| compound | symmetry | system | method | computed bandgap energy [eV] | experiment |
|---|---|---|---|---|---|
| NbZn<sub>6</sub>Sn | No. 123 | keeping the NbPd<sub>6</sub>Sn lattice | HSEsol+SOC | 0.00 | - |
| Co<sub>3</sub>IrPt<sub>8</sub> | No. 12 | - | PBEsol | 0.00 | - |
| AlPN<sub>2</sub> | No. 115 | - | PBEsol | 0.00 | - |
| LaScO<sub>3</sub> (lanthanum scandate) | No. 74 | - | GW (G₀W₀@r²SCAN) | 5.85 | LaScO3 (Pnma): band gap 6.0 eV (onset of optical conductivity) |